Simulation summary

Within r2SCAN meta-GGA, a sheet of W2Se3S (+4.8% biaxial strain in its plane) is found to have a hole effective mass (harmonic mean over directions) of 1.244 m_e, a strain energy per atom of 66.35 meV atom⁻¹ and an average in-plane stress (tensile positive) of 6.574 N/m.
CdZnSn2O6 (R3) was studied in SevenNet-l3i5 (machine-learned potential), where its volume equals 13 Å3/atom.
Within DFT (PBEsol), hcp Co (+1% equibiaxial strain in (0001)) is found to have a volume of 10 Å3/atom. In the lab, unstrained Co (P63/mmc) shows a volume of 11.07 Å³/atom (diffraction).
Within PBEsol+U, Cu2H2OS (Pm) is found to have a hole effective mass (harmonic mean over directions) of 0.556 m_e.
ordered PbS0.5Se0.5 (P4/mmm) was studied in PET-MAD-S 1.6 (machine-learned potential), where its energy difference ΔE with respect to the R-3m phase equals 6.81 meV atom⁻¹.
Within DFT (PBE), HfRu (Pm-3m) (in the HfCo lattice) is found to have a calculated bandgap of 0.0 eV.
Sr3Nb2ZrO9 (P-3m1) was studied in SevenNet-l3i5 (machine-learned potential), where its elastic stiffness c44 equals 87.01 GPa.
Within r2SCAN+rVV10, antifluorite Mg2Ge (Fm-3m) (at 1.5 GPa) is found to have a hole effective mass (harmonic mean over directions) of 0.209 m_e. Measurements on Mg2Ge (Fm-3m) at ambient pressure find a hole mass of 0.31 m_e.